DFT results

ZrBeSi in P6_3/mmc (+1.5% biaxial strain in the (10-10) plane) was studied in GGA-PBEsol, where its volume equals 15 Å³/atom.

Within PET-OMat-S (machine-learned potential), PbSiGe2 in P2 is found to have a volume of 22 Å³/atom.

silver in Fm-3m (at 7.5 GPa) was studied in EAM (force field), where its volume equals 16 Å³/atom. As measured, Ag (Fm-3m) at ambient pressure has a volume of 16.87 Å³/atom (diffraction).

Within rigid-ion Morse (force field), Ca2ZnO3 in Immm (+2.4% biaxial strain in the (001) plane) is found to have a volume of 13 Å³/atom.

Within GGA-PBE, GeSc2Se2Te2 in Imm2 (at 2 GPa) is found to have a volume of 26 Å³/atom.

Within PET-OMAD-S (machine-learned potential), Mo2Co in Fm-3m (at 6 GPa) is found to have a volume of 15 Å³/atom.

HfNb6N7 in R-3m was studied in GGA-PBEsol, where its volume equals 11 Å³/atom.

Within GGA-PBEsol, In7PAs6 in R3 is found to have a volume of 28 Å³/atom.

Co6ZnGeC2 in P4/mmm was studied in PET-OMAD-S (machine-learned potential), where its volume equals 10 Å³/atom.

CaTi2PAs in P3m1 (at 4 GPa) was studied in DFT-LDA, where its volume equals 19 Å³/atom.

Within GGA-PBEsol, Ga2AlP2Sb in Imm2 is found to have a volume of 23 Å³/atom.

Within r²SCAN, ZrMoN2 in P4/mmm is found to have a volume of 11 Å³/atom.